Q: What does DFT (PBEsol) give for TiGeSi (Fdd2) (+1% uniaxial strain along [010])?
A: The calculated band gap is 0.00 eV.

Q: What does r2SCAN meta-GGA give for tetragonal LiMgSb (P4/nmm, No. 129)?
A: The formation energy per atom is -0.60 eV atom⁻¹.

Q: What does DFT (PBE) give for trigonal ScInYN3 (P-3m1, No. 164) (+0.75% (0001) biaxial strain)?
A: The lattice parameter along the a axis is 3.372 Å, the lattice parameter c is 16.13 Å, the ρ_calc is 6.078 g/cc, the mean nearest-neighbour (NN) spacing is 2.355 Å, the minimum first-shell coordination distance d_min of In is 2.372 Å and the d_max from In to its first coordination shell is 2.372 Å.

Q: What does LDA (VWN) give for tetragonal WHfCN (P4/mmm, No. 123)?
A: The electronic density of states near the Fermi level (within about 0.2 eV) is 0.491 states/eV per atom and the ⟨vF⟩ is 6.449 10⁵ m/s.

Q: What does DFT (PBE) give for ScHfCu2 (P4/mmm) (+0.5% uniaxial strain along [100])?
A: The electronic density of states near the Fermi level (within about 0.2 eV) is 1.145 states/eV per atom, the E_strained − E_unstrained is 0.071 meV per atom and the tension-positive uniaxial stress is 0.246 GPa.

Q: What does MACE-MPA-0 (machine-learned potential) give for KBiZr2O6 (C2/m) (+0.75% biaxial strain in the (010) plane)?
A: The volume per atom is 19.1 Å^3/atom.

Q: What does PET-MAD-S 1.6 (machine-learned potential) give for orthorhombic BST 50/50 (Amm2, No. 38) (uniaxial strain ε = -1% along [100])?
A: The volume per atom is 12.4 Å^3/atom.

Task: estimate the SevenNet-0 (machine-learned potential) result for monoclinic Pd2Ni6Ge7Si (Pm, No. 6) (+0.5% (001) biaxial strain).
Answer: volume per atom 14.2 Å^3/atom

Task: estimate the HSE06@PBE result for pyrite-type magnesium dioxide.
Answer: calculated band gap 6.14 eV
As measured, MgO2 (Pa-3) has an optical gap of 4.41 eV (nanostructure, UV-Vis absorption).

Q: What does DFT-LDA give for rhombohedral Sc2Se2Te (R3m, No. 160)?
A: The Hill shear modulus is 23.76 GPa, the Hill-averaged Young's modulus is 58.54 GPa, the elastic tensor component C11 is 96.22 GPa, the elastic tensor component C12 is 21.21 GPa, the elastic tensor component C13 is 13.88 GPa and the elastic tensor component C33 is 52.81 GPa.

Q: What does HSE03 give for tetragonal TiSnSi2O8 (P-4m2, No. 115) (constrained to the SnSi2GeO8 lattice)?
A: The calculated band gap is 5.40 eV.

Task: estimate the rigid-ion Morse (force field) result for monoclinic titanium orthosilicate (Cc, No. 9).
Answer: bulk modulus K 13 GPa

Task: estimate the DFT (PBE) result for orthorhombic potassium tetrathioantimonate (-1% (001) biaxial strain).
Answer: harmonic average of the effective mass of holes over crystal directions 1.496 m0, E_strained − E_unstrained 0.751 meV per atom and direction-averaged in-plane stress σip (positive for tension) -0.345 GPa

Q: What does DFT (PBE) give for monoclinic CaMgH4 (P2_1/m, No. 11) (remark: without LO-TO splitting)?
A: The top zone-centre optical mode is 1403 cm⁻¹.

Q: What does DFT (PBE) give for hexagonal TaVN2 (P-6m2, No. 187) (constrained to the TaNbN2 lattice) (remark: doubtful)?
A: The electronic density of states near the Fermi level (within about 0.2 eV) is 0.086 states/eV per atom.

Task: estimate the PET-OMat-S (machine-learned potential) result for Mo2PtNi (Pmmm).
Answer: bulk modulus K 238 GPa